DFT results

- Cu₆AlBi (Pmm2): r2SCAN density 9.130 g/cm³, mean distance to the nearest neighbour 2.543 Å, lattice constant a 4.175 Å, lattice constant b 5.800 Å, lattice constant c 4.636 Å, mean distance from the Al site to its 12 nearest neighbours 2.644 Å
- CoFe₇B₄ (Cmm2): PBEsol density 7.956 g/cm³, mean distance to the nearest neighbour 2.111 Å, lattice constant a 4.151 Å, lattice constant b 7.021 Å, lattice constant c 7.062 Å, mean distance from the Co site to its 15 nearest neighbours 2.449 Å
- GeSb₂Te₄ (I4̄m2): PBE density 6.091 g/cm³, mean distance to the nearest neighbour 3.021 Å, lattice constant a 6.101 Å, lattice constant c 12.11 Å, mean distance from the Te site to its first shell of neighbours 3.049 Å; vs experiment: GeSb2Te4 (stable, layered, R-3m): density = 6.467 g/cm³ (calculated from lattice parameters)
- NaLiNb₂S₆ (R32): PBEsol density 3.415 g/cm³, mean distance to the nearest neighbour 2.444 Å, lattice constant a 6.521 Å, lattice constant c 16.16 Å, mean distance from the Na site to its 3 nearest neighbours 2.698 Å
- bcc Co: PBE density 8.770 g/cm³, mean distance to the nearest neighbour 2.438 Å, lattice constant a 2.815 Å, mean distance from the Co site to its 8 nearest neighbours 2.438 Å; vs experiment: a = 2.827 Å (bcc); Co (α, hexagonal, P63/mmc): density = 8.9 g/cm³
- Cu3BiPAs2 (P-6m2): r2SCAN density 5.616 g/cm³, mean distance to the nearest neighbour 2.406 Å, lattice constant a 4.407 Å, lattice constant c 10.20 Å, mean distance from the Cu site to its first shell of neighbours 2.493 Å
- HfZr₂NbO₈ (Pmm2): PBEsol density 7.446 g/cm³, mean distance to the nearest neighbour 2.062 Å, lattice constant a 3.564 Å, lattice constant b 3.564 Å, lattice constant c 10.21 Å, mean distance from the Nb site to its 4 nearest neighbours 2.042 Å
- SiGe (P6₃/mmc): r2SCAN density 4.688 g/cm³, mean distance to the nearest neighbour 2.614 Å, lattice constant a 3.748 Å, lattice constant c 5.866 Å, shortest distance from Si to another atom 2.614 Å
- TaMo (Cmmm): r2SCAN density 13.72 g/cm³, mean distance to the nearest neighbour 2.730 Å, lattice constant a 3.202 Å, lattice constant b 4.621 Å, lattice constant c 13.58 Å, mean distance from the Ta site to its 8 nearest neighbours 2.825 Å
- Al₅NP₃As (Cm): PBE density 2.797 g/cm³, mean distance to the nearest neighbour 2.211 Å, lattice constant a 19.78 Å, lattice constant b 3.757 Å, lattice constant c 5.248 Å, β of the conventional cell 105.4 °
- BiTaO₄ (I4₁/a): PBE density 9.094 g/cm³, mean distance to the nearest neighbour 1.986 Å, lattice constant a 5.375 Å, lattice constant c 11.47 Å, mean distance from the Ta site to its 4 nearest neighbours 1.891 Å; vs experiment: BiTaO4 (phase not stated): density = 9.149 g/cm³ (from XRD lattice parameters)
- Ba2CdGe2O7 (P-421m): r2SCAN density 5.133 g/cm³, mean distance to the nearest neighbour 1.951 Å, lattice constant a 8.674 Å, lattice constant c 5.540 Å, mean distance from the Cd site to its 4 nearest neighbours 2.173 Å
- In₃AlSb₄ (P3m1): PBEsol density 5.359 g/cm³, mean distance to the nearest neighbour 2.762 Å, lattice constant a 4.534 Å, lattice constant c 14.94 Å, mean distance from the Sb site to its first shell of neighbours 2.782 Å
- Mg₃CdZn₂Te₆ (P3m1): r2SCAN density 4.639 g/cm³, mean distance to the nearest neighbour 2.728 Å, lattice constant a 4.492 Å, lattice constant c 22.15 Å, mean distance from the Te site to its 4 nearest neighbours 2.758 Å
- BaSrHfSnO₆ (P4₂/m): r2SCAN density 7.379 g/cm³, mean distance to the nearest neighbour 2.203 Å, lattice constant a 5.807 Å, lattice constant c 8.249 Å
- PbGeSe₂ (P6̄m2): rVV10 density 5.274 g/cm³, mean distance to the nearest neighbour 2.732 Å, lattice constant a 3.947 Å, lattice constant c 20.44 Å, mean distance from the Pb site to its 4 nearest neighbours 3.041 Å
- A15 V₃Si (Pm3̄n), (001) in-plane biaxial strain of +1.5%: PBEsol density 5.886 g/cm³, mean distance to the nearest neighbour 2.371 Å, shortest distance from V to its first shell of neighbours 2.290 Å, longest distance from V to its first shell of neighbours 2.889 Å, strain normal to the (001) plane -1.537 %; vs experiment: unstrained V3Si (cubic, Pm-3n): density = 5.74 g/cm³
- V2InC (P63/mmc): PBEsol density 7.313 g/cm³, mean distance to the nearest neighbour 2.235 Å, lattice constant a 2.987 Å, lattice constant c 13.44 Å, mean distance from the V site to its 3 nearest neighbours 2.018 Å
- CoGa2O4 (Fd-3m): PBEsol density 6.022 g/cm³, mean distance to the nearest neighbour 1.971 Å, lattice constant a 8.334 Å, mean distance from the Co site to its 4 nearest neighbours 1.960 Å; vs experiment: a = 8.324 Å (spinel, quenched from 1073 K, X-ray diffraction)
- InBiS₂ (P3m1): PBEsol density 4.505 g/cm³, mean distance to the nearest neighbour 2.665 Å, lattice constant a 4.594 Å, lattice constant c 7.823 Å, mean distance from the In site to its 3 nearest neighbours 2.890 Å
- RbBe2BO3F2 (R32): PBE density 2.804 g/cm³, mean distance to the nearest neighbour 1.624 Å, lattice constant a 4.475 Å, lattice constant c 20.52 Å, mean distance from the Rb site to its 6 nearest neighbours 2.892 Å; vs experiment: a = 4.434, c = 19.758 Å (R32, single crystal, X-ray diffraction)
- InAsO₄ (Cmmm): r2SCAN density 6.386 g/cm³, mean distance to the nearest neighbour 1.875 Å, lattice constant a 6.423 Å, lattice constant b 6.814 Å, lattice constant c 3.015 Å, mean distance from the As site to its 6 nearest neighbours 1.874 Å
- NaVO₂ (C2/m): PBE density 4.153 g/cm³, mean distance to the nearest neighbour 2.125 Å, lattice constant a 5.248 Å, lattice constant b 2.970 Å, lattice constant c 5.704 Å, β of the conventional cell 107.7 °; vs experiment: a = 5.176, b = 3.008, c = 5.634 Å (powder, 91.5 K, diffraction, on the paper's own axes)
- TaSi (Cmmm): PBE density 10.96 g/cm³, mean distance to the nearest neighbour 2.597 Å, lattice constant a 3.567 Å, lattice constant b 4.701 Å, lattice constant c 3.777 Å, mean distance from the Ta site to its 12 nearest neighbours 2.854 Å
- MnNiB₂P₂ (Pm): PBEsol density 5.160 g/cm³, mean distance to the nearest neighbour 2.007 Å, lattice constant a 4.489 Å, lattice constant b 3.007 Å, lattice constant c 4.971 Å, β of the conventional cell 109.0 °
- PbZr₃O₄F₆ (Fm3̄m), (001) in-plane biaxial strain of -0.75%: PBEsol density 6.804 g/cm³, mean distance to the nearest neighbour 2.171 Å, shortest distance from Pb to its first shell of neighbours 2.520 Å, longest distance from Pb to its first shell of neighbours 2.520 Å, strain normal to the (001) plane 0.792 %
- PtRuGeSi (Pmc2₁): PBEsol density 11.30 g/cm³, mean distance to the nearest neighbour 2.430 Å, lattice constant a 3.186 Å, lattice constant b 6.427 Å, lattice constant c 5.699 Å, mean distance from the Ru site to its 10 nearest neighbours 2.657 Å
- AlBCSe (P3m1): rVV10 density 4.184 g/cm³, mean distance to the nearest neighbour 2.091 Å, lattice constant a 2.878 Å, lattice constant c 7.126 Å, mean distance from the Se site to its 3 nearest neighbours 2.651 Å
- RuPdNi₂Si₄ (Pm): PBEsol density 7.031 g/cm³, mean distance to the nearest neighbour 2.332 Å, lattice constant a 5.502 Å, lattice constant b 3.087 Å, lattice constant c 6.080 Å, β of the conventional cell 90.18 °
- zincblende AlAs, uniaxial strain ∥ [001]: +4.5%: PBE density 3.529 g/cm³, mean distance to the nearest neighbour 2.499 Å, shortest distance from Al to its first shell of neighbours 2.499 Å, longest distance from Al to its first shell of neighbours 2.499 Å, mean transverse strain -1.328 %; vs experiment: unstrained AlAs (zincblende, F-43m): density = 3.74 g/cm³ (300 K)
- CuHgCl₄ (P4̄m2): PBE+D3(BJ) density 4.405 g/cm³, mean distance to the nearest neighbour 2.396 Å, mean distance from the Hg site to its 4 nearest neighbours 2.531 Å
- PtFeNi2 (R3m): PBE density 12.09 g/cm³, mean distance to the nearest neighbour 2.533 Å, lattice constant a 2.640 Å, lattice constant c 25.14 Å, mean distance from the Fe site to its 12 nearest neighbours 2.615 Å